{"compound": "scheelite-type calcium tungsten oxide", "system": "substitutional yttrium on the calcium site (Y(Ca)), 25% Y", "method": "LDA", "remark": "doubtful: the moment doesn't fit the electron count, so bands are partly filled on this k-mesh", "computed largest eigenvalue gap in the neighborhood of the Fermi level [eV]": 3.765, "computed gap between the highest occupied and lowest unoccupied levels [eV]": 0.000}
{"compound": "scandium aluminate perovskite", "system": "substitutional strontium on the scandium site (Sr(Sc)), 1 in 8", "method": "r2SCAN+rVV10", "computed largest eigenvalue gap in the neighborhood of the Fermi level [eV]": 4.932, "computed gap between the highest occupied and lowest unoccupied levels [eV]": 0.000}
{"compound": "K3ScCl6", "space_group": "R-3", "method": "HSE06", "computed largest eigenvalue gap in the neighborhood of the Fermi level [eV]": 5.913, "computed gap between the highest occupied and lowest unoccupied levels [eV]": 5.913}
{"compound": "MgPb2S2Se", "space_group": "I4/mmm", "system": "neutral lead self-interstitial (Pb(i)), 30-atom cell", "method": "HSE06", "remark": "doubtful", "computed largest eigenvalue gap in the neighborhood of the Fermi level [eV]": 0.729}
{"compound": "CdZn5SeTe5", "space_group": "P3m1", "system": "neutral oxygen interstitial defect (O(i)), 48-atom cell", "method": "MN12-SX", "computed largest eigenvalue gap in the neighborhood of the Fermi level [eV]": 1.825, "computed gap between the highest occupied and lowest unoccupied levels [eV]": 1.825}
{"compound": "monoclinic indium tantalate", "system": "substitutional rhenium on the tantalum site (Re(Ta)), 1 in 4", "method": "HSE06", "computed largest eigenvalue gap in the neighborhood of the Fermi level [eV]": 1.909, "computed gap between the highest occupied and lowest unoccupied levels [eV]": 1.875, "net spin magnetic moment per cell [Bohr magnetons]": 2, "largest on-site spin moment [Bohr magnetons]": 1.664}
{"compound": "Ge2VF8", "space_group": "C2/m", "system": "neutral lithium interstitial defect (Li(i)), 33-atom cell", "method": "r2SCANh", "remark": "doubtful", "computed largest eigenvalue gap in the neighborhood of the Fermi level [eV]": 1.325}
{"compound": "zinc dibromide (ZnBr2)", "space_group": "P42/nmc", "system": "substitutional gallium on the zinc site (Ga(Zn)), 1 in 8", "method": "HSE06+D3(BJ)", "remark": "doubtful: the run may have ended in a false, metastable or unconverged electronic or spin state", "computed largest eigenvalue gap in the neighborhood of the Fermi level [eV]": 2.347, "computed gap between the highest occupied and lowest unoccupied levels [eV]": 0.000, "net spin magnetic moment per cell [Bohr magnetons]": 0.500, "largest on-site spin moment [Bohr magnetons]": 0.179}
{"compound": "RbAg3Se2", "space_group": "P-3m1", "system": "S substituting for Se, 1 in 12", "method": "r2SCAN", "computed largest eigenvalue gap in the neighborhood of the Fermi level [eV]": 2.013, "computed gap between the highest occupied and lowest unoccupied levels [eV]": 2.013}
{"compound": "La2PbSnO6", "space_group": "R3", "system": "neutral tin vacancy (V(Sn)), 40-atom cell", "method": "B3PW91", "computed largest eigenvalue gap in the neighborhood of the Fermi level [eV]": 2.407, "computed gap between the highest occupied and lowest unoccupied levels [eV]": 2.407}
{"compound": "Zn2SeMoO7", "space_group": "P21", "system": "N substituting for O (site 6 of 7), 1 in 28", "method": "RS-DDH", "remark": "doubtful", "computed largest eigenvalue gap in the neighborhood of the Fermi level [eV]": 3.417}
{"compound": "HgZn2S2Se", "space_group": "P3m1", "method": "HSE06", "computed largest eigenvalue gap in the neighborhood of the Fermi level [eV]": 1.605, "computed gap between the highest occupied and lowest unoccupied levels [eV]": 1.605}
{"compound": "Na2PdH4", "space_group": "I4/mmm", "system": "substitutional iron on the palladium site (Fe(Pd)), 1 in 4", "method": "r2SCAN+rVV10", "computed largest eigenvalue gap in the neighborhood of the Fermi level [eV]": 0.777, "computed gap between the highest occupied and lowest unoccupied levels [eV]": 0.777}
{"compound": "InGa4N5", "space_group": "Imm2", "method": "r2SCAN0", "computed largest eigenvalue gap in the neighborhood of the Fermi level [eV]": 3.114, "computed gap between the highest occupied and lowest unoccupied levels [eV]": 3.114, "lab value": "In0.20Ga0.80N (alloy, P63mc): band gap 2.4 eV (film, 298 K, n-type, corrected for Fermi energy using interpolated electron mass, resonant Raman scattering)"}
{"compound": "barium hexaboride (BaB6)", "space_group": "Pm-3m", "method": "HSE06", "computed largest eigenvalue gap in the neighborhood of the Fermi level [eV]": 0.422, "computed gap between the highest occupied and lowest unoccupied levels [eV]": 0.422}
{"compound": "Mg2HgZn2Se5", "space_group": "Cm", "system": "neutral selenium vacancy (V(Se)) (next to 3 Hg and 1 Mg), 30-atom cell", "method": "HSE06", "computed largest eigenvalue gap in the neighborhood of the Fermi level [eV]": 1.793, "computed gap between the highest occupied and lowest unoccupied levels [eV]": 1.793}
{"compound": "Bi2S3O12", "space_group": "C2/c", "system": "Ti substituting for Bi, 1 in 4", "method": "BEEF-vdW", "computed largest eigenvalue gap in the neighborhood of the Fermi level [eV]": 2.464, "computed gap between the highest occupied and lowest unoccupied levels [eV]": 0.423}
{"compound": "PtPbBi6I12", "space_group": "R-3", "system": "Cl substituting for I (2-fold site), 1 in 24", "method": "r2SCAN50", "computed largest eigenvalue gap in the neighborhood of the Fermi level [eV]": 3.771, "computed gap between the highest occupied and lowest unoccupied levels [eV]": 3.771}
{"compound": "alpha-PbO2-type SnO2", "space_group": "Pbcn", "system": "Lu substituting for Sn, 25% Lu", "method": "DD-RSH-CAM", "computed largest eigenvalue gap in the neighborhood of the Fermi level [eV]": 2.148, "computed gap between the highest occupied and lowest unoccupied levels [eV]": 2.039, "net spin magnetic moment per cell [Bohr magnetons]": 1, "largest on-site spin moment [Bohr magnetons]": 0.513, "lab value": "SnO2 (Pbcn): band gap 3.74 eV (film, optical transmission)"}
{"compound": "CaAg2O4", "space_group": "I41/a", "system": "substitutional copper on the silver site (Cu(Ag)), 1 in 8", "method": "DD-RSH-CAM", "computed largest eigenvalue gap in the neighborhood of the Fermi level [eV]": 3.103, "computed gap between the highest occupied and lowest unoccupied levels [eV]": 3.103}
{"compound": "caesium sulphide (Cs2S)", "space_group": "Pnma", "system": "neutral krypton interstitial defect (Kr(i)), 48-atom cell", "method": "DD-RSH-CAM", "computed largest eigenvalue gap in the neighborhood of the Fermi level [eV]": 4.148, "computed gap between the highest occupied and lowest unoccupied levels [eV]": 4.148}
{"compound": "Li6CuB4O10", "space_group": "P1", "method": "r2SCAN0", "remark": "doubtful", "computed largest eigenvalue gap in the neighborhood of the Fermi level [eV]": 5.749}
{"compound": "RbGaP", "space_group": "C2/m", "method": "TASK", "computed largest eigenvalue gap in the neighborhood of the Fermi level [eV]": 1.311, "computed gap between the highest occupied and lowest unoccupied levels [eV]": 1.311}
{"compound": "GaAl5As6", "space_group": "P-4m2", "method": "mTASK", "computed largest eigenvalue gap in the neighborhood of the Fermi level [eV]": 2.666, "computed gap between the highest occupied and lowest unoccupied levels [eV]": 2.666}